First-principles data

According to HSE06, ScInO3 (R-3) has a calculated bandgap of 5.1 eV. According to HSE06@PBE, a 2D form of molybdenum diselenide (MoSe2) (on the lattice of MoS2) has a calculated bandgap of 1.8 eV. At the PBEsol level, zinc-blende ZnS (F-43m) shows a D_calc of 4.200 g/cc, an avg. NN distance r_NN of 2.321 Å, a length of lattice vector a of 5.361 Å and a mean distance d_avg of the 4 nearest atoms from the S site of 2.321 Å. When it is measured, the density is 4.1 g/cm³ (β (cubic), theoretical density) and a = 5.41 Å (cubic, 300 K). According to PET-OMat-S (machine-learned potential), PbGe4SiN8 (C2/m) has a formation energy from the elements of 0.1 eV/atom. At the PBEsol level, Al4 As1 N1 P2 (#160) shows a formation energy from the elements of -0.5 eV/atom. At the PBE level, Na2 O1 Se1 (#157) shows an electron effective mass m* of 0.41 m0. According to PBEsol, Ag1 Mo7 (#12) (-1% biaxial strain in the (001) plane) has a cell volume per atom of 15 Å3/atom. According to LAK, Al3 Cu1 Ir1 (#156) (-3.6% biaxial strain in the (10-10) plane) has a DOS within ~0.2 eV of E_F of 0.199 states/eV per atom. According to PET-OMat-S (machine-learned potential), molybdenum tetraboride (MoB4) (#71) has a formation energy from the elements of -0.1 eV/atom. At the r2SCAN level, As1 O8 P1 Pb3 (#160) (remark: doubtful: it includes the strain energy of another functional's geometry) shows a formation energy from the elements of -1.8 eV/atom. At the r2SCAN level, thorium titanate (ThTi2O6) (#15) (-1% uniaxial strain along [010]) shows a lowest q = 0 optical phonon frequency ν_opt (minus sign if imaginary) of 79.24 cm⁻¹, an average high-frequency dielectric constant of 5.245 and a directionally averaged long-wavelength refractive index of 2.290. At the WC level, alpha-scandium (+2.25% biaxial strain in the (10-10) plane) shows a DOS within ~0.2 eV of E_F of 2.038 states/eV per atom, a ⟨v_F⟩ of 2.278 10⁵ m/s, a strain-induced change in total energy of 8.758 meV atom⁻¹ and a half-trace of the in-plane stress tensor (compression negative) of 2.415 GPa. According to PET-OMAD-S+D3(BJ) (machine-learned potential), ordered ZrS1.5Se0.5 (#156) has a Voigt–Reuss–Hill shear modulus of 32.12 GPa, an E_Hill of 78.54 GPa, an elastic stiffness constant C11 of 127.7 GPa, an elastic stiffness constant C12 of 28.22 GPa, an elastic stiffness constant C13 of 17.79 GPa and an elastic stiffness constant C33 of 65.91 GPa. At the PET-MAD-S 1.6 (machine-learned potential) level, ordered Sc0.75Al0.25N (#166) shows a cell volume per atom of 11 Å3/atom. According to optB88-vdW, WZrS2Se2 (Pm) (remark: doubtful: it includes the strain energy of another functional's geometry) has a formation energy from the elements of -1.0 eV/atom. At the GW (G0W0@PBEsol) level, ordered Mg0.25Zn0.75O (#156) (+1.5% uniaxial strain along [0001]) shows a calculated bandgap of 2.5 eV. Experimentally, Mg0.25Zn0.75O (alloy, P63mc) has a band gap of 3.83 eV (film, optical absorption). At the PBEsol level, Al1 B5 N6 (#146) (at 2 GPa) shows a harmonic mean of the directional hole effective masses of 0.758 m0. According to PBE, Ge1 N4 Si2 (#6) (+2% biaxial strain in the (001) plane) has a length of lattice vector a of 7.941 Å, a lattice constant b of 3.044 Å, a lattice parameter c of 7.770 Å, a D_calc of 3.794 g/cc, an avg. NN distance r_NN of 1.767 Å and a shortest bond length from Si to its first coordination sphere of 1.739 Å. According to r2SCAN, Ba3 Hf1 O9 Ti2 (#123) (at 15 GPa) has an electron effective mass m* of 0.66 m0. According to HSE06, a 2D form of indium oxychloride (InOCl) (-1.2% biaxial strain in its plane) has a calculated bandgap of 4.1 eV. According to PET-OMat-S (machine-learned potential), kesterite CZTS has a cell volume per atom of 20 Å3/atom. When it is measured, the volume is 20.02 Å³/atom (293 K, diffraction). At the HSE06 level, a 2D form of S2 Se4 Sn3 shows a calculated bandgap of 1.6 eV. At the r²SCAN+rVV10 level, S1 Se5 Sn3 (#156) (on the lattice of Pt3SSe5) shows a DOS within ~0.2 eV of E_F of 0.197 states/eV per atom. At the HSE03 level, Ca1 S8 Ti4 (#166) shows a calculated bandgap of 0.0 eV. According to PBE, AgAlTe2 (R-3m) has a calculated bandgap of 0.0 eV. Measurements on AgAlTe2 (I-42d) find a band gap of 2.27 eV (300 K, room-temperature measurement quoted from Tell et al.). According to GFN1-xTB (tight binding), CuPt-ordered InGaP2 (R3m) has a Voigt–Reuss–Hill shear modulus of 32.54 GPa, an E_Hill of 84.63 GPa, an elastic stiffness constant C11 of 116.4 GPa, an elastic stiffness constant C12 of 47.98 GPa, an elastic stiffness constant C13 of 43.31 GPa and an elastic stiffness constant C33 of 135.0 GPa. At the PBEsol level, cubic GeTiO3 shows a cell volume per atom of 11 Å3/atom. At the rigid-ion Morse (force field) level, scandium aluminate (ScAlO3) (#161) (+2.4% uniaxial strain along [11-20]) shows a cell volume per atom of 10 Å3/atom. In experiments on unstrained ScAlO3 (Pnma), the volume is 9.30 Å³/atom (293 K, diffraction). According to r2SCAN, double perovskite Sr2InTaO6 has a cell volume per atom of 13 Å3/atom. As measured, it has a volume of 13.35 Å³/atom (diffraction). According to PBE, HfTiN2 (R3m) (remark: doubtful: it includes the strain energy of another functional's geometry) has a formation energy from the elements of -1.4 eV/atom. According to WC, KNaGeAs2 (Ima2) has a formation energy from the elements of -0.4 eV/atom. At the SevenNet-0 (machine-learned potential) level, a 2D form of bismuth tellurochloride (BiTeCl) (-0.8% uniaxial strain along a shortest lattice vector) shows a lowest q = 0 optical phonon frequency ν_opt (minus sign if imaginary) of 58.34 cm⁻¹.